1. MgNiIn (Pnma), (100) surface, 17.0 Å film: HSE12s+SOC computed E_gap 0.00 eV
2. monoclinic ordered In0.6Al0.3Ga0.1P0.4As0.6 (#6): GGA-PBEsol computed E_gap 0.37 eV
3. (11-20)-oriented trigonal Pb2SnSeTe2 surface (#156), 11.1 Å thick layer: HSE06 hybrid DFT computed E_gap 0.99 eV
4. ScHfZn2 (P4/mmm): HSE06 hybrid DFT computed E_gap 0.00 eV
5. tetragonal NiTi (#139): GGA-PBEsol computed E_gap 0.00 eV; vs experiment: NiTi (austenite, Pm-3m): band gap 0 eV (metallic, no gap)
6. (100)-oriented tetragonal MgLaSn surface (#139), 4.5 Å thick layer: SOGGA computed E_gap 0.00 eV
7. (100)-oriented tetragonal Hf8Sn surface (#139), 14.2 Å thick layer: OFR2 computed E_gap 0.00 eV
8. ilmenite-type NaMnCl3: GGA-PBEsol computed E_gap 2.04 eV
9. cubic Zr2Ag3PdSn2 (#224): optB88-vdW computed E_gap 0.00 eV
10. Ba5Ca (P-62m), (10-10) surface, 19.1 Å film: HSE12s computed E_gap 0.00 eV
11. W2IrRh, thin film exposing the (110) face, approximately 8 Å thick, with Co on the outermost Rh sites: HSEsol computed E_gap 0.00 eV
12. (010)-oriented orthorhombic PtPd5GeSi2 surface (#38), 16.7 Å thick layer: v2-sregTM computed E_gap 0.00 eV
13. hexagonal YErNi6Si4 (#191): WC (remark: not the ground state) computed E_gap 0.00 eV
14. (010)-oriented monoclinic LiMnF4 surface (#14), 4.6 Å thick layer: HSE06 hybrid DFT computed E_gap 4.99 eV
15. (101)-oriented tetragonal MgTi surface (#129), 10.9 Å thick layer: DFT-LDA computed E_gap 0.00 eV
16. cubic BaF2: HISS+SOC computed E_gap 9.74 eV; vs experiment: band gap 10.5 eV